Computed values

MnBiAs$_2$ (Fd$\bar{3}$m, cubic) by r²SCAN → largest atomic moment 4.04 μB, magnetisation 0.53 T, size of the spin polarisation at Fermi level 66 %, lead of parallel spins over the best other order 79 meV per magnetic atom
CaCr2O4 (P21/m) by r²SCAN → largest atomic moment 2.39 μB, magnetisation 0.00 T, lead of parallel spins over the best other order -59 meV per magnetic atom [expt.: CaCr2O4 (Pnma): ordered moment = 2.88 μB (for Cr, 1.5 K, neutron powder diffraction)]
La$_2$CeTe$_2$Br$_5$ (I4/mmm, tetragonal) by r2SCAN+U (remark: the magnetic order is undecided) → largest atomic moment 1.02 μB, magnetisation 0.04 T, lead of parallel spins over the best other order 0.0 meV per magnetic atom
MgReO3 (R-3) by r²SCAN → largest atomic moment 1.00 μB, magnetisation 0.00 T, lead of parallel spins over the best other order -53 meV per magnetic atom